Task: estimate the optB86b-vdW result for V₂STe₂ (P3m1, No. 156).
Answer: net spin moment 0.00 μB/atom

Q: What does PBE give for MgP₂Cr₂O₁₀ (P1, No. 1)?
A: The net spin moment is 0.27 μB/atom.

Task: estimate the PBEsol result for Ta₂Fe₃Ga (P6₃/mmc, No. 194).
Answer: net spin moment 0.75 μB/atom

Q: What does LDA give for MgCoO2 (P4/mmm)?
A: The net spin moment is 0.38 μB/atom.

Q: What does r²SCANh give for MgMnTe₂ (P4̄m2, No. 115) (-1.2% strain applied along the [001] axis)?
A: The net spin moment is 0.00 μB/atom.

Q: What does PBEsol give for InVO₃ (R3c, No. 161)?
A: The net spin moment is 0.39 μB/atom.

Q: What does revTPSS give for FeCo₂Pt (P2/m, No. 10) (shear strain of +3.38% between the [010] and [100] directions)?
A: The net spin moment is 1.65 μB/atom.

Q: What does HSE06 give for MgCr₂Se₄ (Fd3̄m, No. 227) (at 5 GPa)?
A: The net spin moment is 0.86 μB/atom.

Task: estimate the PBEsol result for Mn₂Cu₂GeSb (Pmm2, No. 25) (biaxially strained by +1% in the (100) plane).
Answer: net spin moment 0.91 μB/atom

Task: estimate the PBEsol result for TiTaO₄ (Cmmm, No. 65).
Answer: net spin moment 0.11 μB/atom

Task: estimate the PBE+D3(BJ) result for V4S3Se2Te3 (P3m1) (on the lattice of Mo4S3Se2Te3).
Answer: net spin moment 0.29 μB/atom

Q: What does RPBE give for Mn₂Rh₂SbIn₃ (Pm, No. 6) (constrained to the Mn₂Rh₂SbBi₃ lattice)?
A: The net spin moment is 0.00 μB/atom.

Task: estimate the LDA result for YVAs2 (P4/mmm) (-1.5% biaxial strain in the (001) plane).
Answer: net spin moment 0.00 μB/atom

Task: estimate the HSE03 result for CdCoF₄ (Cmmm, No. 65) (spin-polarized, FM).
Answer: net spin moment 0.50 μB/atom

Q: What does PBE give for Sb₂TaMoO₈ (I4̄, No. 82) (remark: doubtful)?
A: The net spin moment is 0.08 μB/atom.

Q: What does vdW-DF-cx give for TiBiRu₂O₆ (R3, No. 146) (biaxially strained by +2% in the (112̄0) plane)?
A: The net spin moment is 0.09 μB/atom.

Task: estimate the PBEsol result for FeTaO₄ (F222, No. 22).
Answer: net spin moment 0.00 μB/atom

As measured, unstrained Fe3RhN (Pm-3m) has a saturation moment per atom of 1.66 μB (powder, saturation magnetisation).
Q: What does PBE give for antiperovskite Fe₃RhN (biaxially strained by -0.5% in the (001) plane)?
A: The net spin moment is 1.80 μB/atom.

Task: estimate the PBEsol result for FeCo₂Ni₃ (C2/m, No. 12).
Answer: net spin moment 1.32 μB/atom

Task: estimate the r²SCAN+rVV10 result for ThFe₂ (Fd3̄m, No. 227) (at 6 GPa).
Answer: net spin moment 1.18 μB/atom

Task: estimate the r²SCAN result for LiCoMoO4 (P4122).
Answer: net spin moment 0.29 μB/atom

In experiments on MnSb2O6 (P321), the saturation moment per atom is 0.5444 μB (trigonal chiral layered, powder, in a saturating field, 2.4 K, pulsed-field magnetisation).
Task: estimate the r²SCAN result for MnSb₂O₆ (P321, No. 150).
Answer: net spin moment 0.18 μB/atom

Q: What does r²SCAN give for CrNbCSi (R3m) (-1.6% biaxial strain in the (0001) plane)?
A: The net spin moment is 0.50 μB/atom.

Task: estimate the PBEsol result for Mn₃ZnF₈ (P4̄2m, No. 111) (+2.4% strain applied along the [001] axis).
Answer: net spin moment 0.42 μB/atom